DFT results

At the WC level, a (0001) film of NbC (about 9 Å thick, with In for the outermost Nb) shows an E_vac − E_F of 3.63 eV.
At the DFT-LDA level, a (010) slab of Ta1 V2 W3 in Cmmm, No. 65 (8.9 Å film) shows an E_vac − E_F of 5.05 eV.
According to GGA-PBE, a (001) film of Ta2NbSi6 (about 13 Å thick ({0001} on the underlying hexagonal axes), with Mo for the outermost Ta) has an E_vac − E_F of 4.44 eV.
According to GGA-PBE, a (101̄0) slab of hafnium nitride in P6₃/mmc, No. 194 (10.8 Å film) has an E_vac − E_F of 3.13 eV. Experimentally, HfN (Fm-3m) has a work function of 3.7 eV.
According to r2SCAN+rVV10, a (111) slab of indium in Im3̄m, No. 229 (5.5 Å film) has an E_vac − E_F of 4.23 eV. When In (I4/mmm) is measured, the work function is 4.12 eV.
According to RPBE, a (010) slab of ordered PtGe₀.₅Si₀.₅ in P2₁/m, No. 11 (7.4 Å film) has an E_vac − E_F of 4.46 eV.
According to SCAN, a (110) slab of half-Heusler TaFeSb in F4̄3m, No. 216 (14.7 Å film) (remark: doubtful) has an E_vac − E_F of 4.26 eV.
At the GGA-PBE level, the (111) surface of AgCo3 in Pm-3m (6.4 Å film) shows an E_vac − E_F of 4.88 eV.
At the GGA-PBE level, a (101̄0) slab of h-zirconium ruthenium phosphide in P6̄2m, No. 189 (22.2 Å film) shows an E_vac − E_F of 3.55 eV.
According to DFT-LDA, a (110) slab of B2 CoFe in Pm3̄m, No. 221 (5.9 Å film) has an E_vac − E_F of 4.98 eV.
At the r²SCAN level, the (100) surface of NiFe in C2 (8.1 Å film) shows an E_vac − E_F of 5.01 eV.
According to r²SCAN, a (311) slab of Cu2 Ni1 in Fm3̄m, No. 225 (11.4 Å film) has an E_vac − E_F of 4.38 eV.
At the GGA-PBE level, a (001) slab of Ge1 W1 in P2₁3, No. 198 (5.0 Å film) shows an E_vac − E_F of 4.49 eV.
According to MS2, the (11-20) surface of NbS in P-6m2 (4.9 Å film) has an E_vac − E_F of 3.95 eV.
According to GGA-PBEsol, the (11-20) surface of BeSiP2 in R3m (5.4 Å film) has an E_vac − E_F of 5.57 eV.
According to DFT-LDA, a 2D slab of Nb1 Te4 W1 in Pmn2₁, No. 31 (2 layers) has an E_vac − E_F of 4.99 eV.
According to HSE, a (100) slab of tantalum diarsenide in C2/m, No. 12 (12.3 Å film) has an E_vac − E_F of 4.98 eV.
According to GGA-PBE, a neutral Se-on-Ga antisite (next to 1 Ga and 3 Te) in a sheet of Ga2TeSe (64-atom cell) (remark: doubtful) has an E_vac − E_F of 4.98 eV.
According to PBE+D3(BJ), a sheet of 2H-TaS2 in P63/mmc (1 layer) has an E_vac − E_F of 5.91 eV. In experiments on TaS2 (P63/mmc), the work function is 5.6 eV.
According to GGA-PBE, a (101) slab of K1 Ni2 S2 in I4/mmm, No. 139 (11.0 Å film) has an E_vac − E_F of 4.22 eV.
At the WC level, the (10-10) surface of Ni2Ge3 in P-3m1 (3.5 Å film) shows an E_vac − E_F of 4.56 eV.
According to r²SCAN, a (112̄0) slab of Ag1 Co1 in P6̄m2, No. 187 (9.3 Å film) has an E_vac − E_F of 4.23 eV.
According to GGA-PBEsol, a (001) film of SnSb (about 9 Å thick, with Y for the outermost Sn) has an E_vac − E_F of 4.25 eV.
At the LAK level, a (112̄0) slab of ordered SnSe₀.₅Te₀.₅ in R3̄m, No. 166 (6.5 Å film) shows an E_vac − E_F of 4.27 eV.
According to GGA-PBEsol, a (100) slab of Mo1 Nb1 in Cmmm, No. 65 (6.5 Å film) has an E_vac − E_F of 3.58 eV.
According to r²SCAN, a (111) slab of NaTl-type LiZn (7.1 Å film) has an E_vac − E_F of 2.89 eV.
At the GGA-PBEsol level, a (100) slab of Co2 Fe1 Ni2 in C2/m, No. 12 (14.2 Å film) shows an E_vac − E_F of 4.72 eV.
According to GGA-PBE, the (001) surface of Nb4N5 in I4/m (6.4 Å film) has an E_vac − E_F of 3.11 eV.
According to GGA-PBE, a (112̄0) slab of C1 N1 Nb1 Ta1 in R3m, No. 160 (6.3 Å film) has an E_vac − E_F of 3.91 eV.
According to GGA-PBEsol, a (100) slab of vanadium dioxide(R) (4.6 Å film) (remark: doubtful) has an E_vac − E_F of 5.40 eV. In the lab, VO2 (P21/c) shows a work function of 4.81 eV.
At the WC level, the (001) surface of C54 TiSi2 in Fddd (8.6 Å film) shows an E_vac − E_F of 3.74 eV. When TiSi2 (Fddd) is measured, the work function is 3.95 eV.
At the RPBE level, a substitutional Sc impurity at the Y site (Sc_Y) in a sheet of C1 I1 Y1 (1 in 8) (remark: doubtful) shows an E_vac − E_F of 4.32 eV.